First-principles data

| formula | case | theory | CBM depth below vacuum [eV] | experiment |
|---|---|---|---|---|
| 3C-gallium phosphide(110) surface | 3.9 Å slab | DFT-PBEsol | 3.8 | electron affinity = 3.74 eV ((110) face, photoemission ionisation energy less the band gap) |